DFT results

L21 Co2FeGa was studied in revPBE+D3, where its V/N equals 11.3 Å³/atom. When Co2FeGa (Fm-3m) is measured, the volume is 11.80 Å³/atom (diffraction).
Within optB86b-vdW, triclinic copper tungstate is found to have an incompressibility of 110 GPa. In the lab, it shows a bulk modulus of 139 GPa (triclinic cuproscheelite, high-pressure powder x-ray diffraction).
spinel LiTi2O4 (Fd-3m) was studied in PBE (remark: without LO-TO splitting), where its highest-frequency Γ mode without LO–TO splitting equals 615 cm⁻¹. Experiment gives LiTi2O4 (Fd-3m) a highest zone-centre phonon of 625 cm⁻¹ (at 294 K, by Raman scattering, on a single-crystalline film).
cubic vanadium monoxide was studied in PBE+D3, where its V/N equals 8.9 Å³/atom. As measured, it has a volume of 8.74 Å³/atom (diffraction).
Ag2In2GeSe6 (#9) (structure from r2SCAN with the rVV10 vdW correction) was studied in G0W0 from r2SCAN, plus r2SCAN's shift by spin-orbit coupling, where its calculated bandgap equals 1.49 eV. Experiment gives Ag2In2GeSe6 (Cc) an optical gap of 1.55 eV (single crystal, 300 K, at fixed absorption level 300 cm-1, optical transmission).
Within PBEsol, monazite europium phosphate is found to have a local spin moment on Eu of 6.04 Bohr magnetons.
BiSeI (Pnma) was studied in r2SCAN0, where its calculated Eg (direct) equals 3.12 eV. In the lab, BiSeI (Pnma) shows a smallest direct gap of 1.39 eV (film, room-temperature photoluminescence peak).
alpha-dibismuth trimolybdenum dodecaoxide was studied in BEEF-vdW (remark: it relaxed far from the starting structure), where its lattice constant a equals 7.613 Å, its b equals 12.198 Å, its cell length c equals 11.947 Å and its beta equals 108.55 deg.
MgCr2O4 (Fd-3m) was studied in SCAN, where its V/N equals 10.3 Å³/atom. As measured, it has a volume of 10.33 Å³/atom (diffraction).
tetragonal barium tungstate (structure relaxed at the r²SCAN level) was studied in DD-RSH-CAM with spin-orbit coupling, where its calculated bandgap equals 8.22 eV.
Within vdW-DF2, scandium aluminate perovskite (#62) is found to have an incompressibility of 194 GPa. As measured, it has a bulk modulus of 218 GPa (isothermal equation of state from diffraction to 5.2 GPa).
Ca2AlTaO6 (#14) was studied in revPBE, where its ε∞ equals 4.28.
chrome carbide (#62) was studied in PBE, where its elastic stiffness coefficient c33 equals 494 GPa, its elastic stiffness coefficient c44 equals 235 GPa and its elastic stiffness coefficient c66 equals 242 GPa.
orthorhombic Ag2SO4 (Fddd) was studied in BEEF-vdW, where its lattice constant a equals 5.830 Å, its b equals 11.278 Å and its cell length c equals 12.732 Å. As measured, it has a = 5.796, b = 10.224, c = 12.667 Å (diffraction, on the paper's own axes).
V2AlC MAX phase (P63/mmc) was studied in B3LYP, where its V/N equals 11.9 Å³/atom.
Within RPBE, ferroselite (iron diselenide) is found to have a V/N of 17.1 Å³/atom. When FeSe2 (Pnnm) is measured, the volume is 16.48 Å³/atom (50 K, diffraction).